Calculated properties

| Crystal | Symmetry | Case | Functional | Remark | Result | expt. |
|---|---|---|---|---|---|---|
| Cd4SeS3 | Pm-3m | - | revTPSS | - | cell volume per atom 21.0 Å³ per atom | - |
| zinc blende ZnS | F-43m | biaxially strained by -1% in the (001) plane | PBEsol | - | static ε_r 8.9 | unstrained ZnS (cubic, F-43m): static permittivity = 8.32 |
| Ir6Li6Zn2SnGe | Fmm2 | - | LDA | - | average DOS within approximately ±0.4 eV of the Fermi level 0.422 states/eV per atom | - |
| Sr2N | R-3m | - | LDA | - | average DOS within approximately ±0.2 eV of the Fermi level 0.327 states/eV per atom; avg. Fermi velocity v_F 4.608 10⁵ m/s | - |
| LiNbO3-type LiTaO3 | - | -0.5% [11-20] uniaxial strain | PBEsol | - | cell volume per atom 10.5 Å³ per atom | unstrained LiTaO3 (R3c): volume = 10.57 Å³/atom (293 K, diffraction) |
| Pb2SnTiO6 | P4/mmm | - | PBEsol | doubtful | conduction-band effective mass 0.71 m_0 | - |
| Ga3PAs2 | I-4m2 | - | PBE | - | polycrystalline transverse sound velocity 3.042 km s⁻¹; Debye temperature from elastic constants 354.0 K | - |
| Ga3P2As | P3m1 | - | PBEsol+D3(BJ)-ATM | without LO-TO splitting | highest phonon wavenumber at q = 0 (without LO–TO splitting) 376 1/cm | - |
| MnCoAs6P2 | P-31c | - | PBE | - | length of lattice vector a 6.513 Å; c 9.035 Å | - |
| Mg3Cd2O5 | I4/mmm | - | PBEsol | - | ρ_calc 5.633 g cm⁻³; average nearest-neighbor distance 2.159 Å; length of lattice vector a 3.165 Å; c 22.23 Å; ⟨d⟩ from the Cd site to its 6 NNs 2.254 Å | - |
| TaS2 | - | sheet, +1% biaxial strain in its plane | PBEsol | - | vacuum work function 5.99 eV | - |
| Cd3Zn5 | Pmm2 | - | PET-MAD-S 1.6 (machine-learned potential) | doubtful: it relaxed to a cell whose proportions differ from the given one's by over 8% | cell volume per atom 17.1 Å³ per atom | - |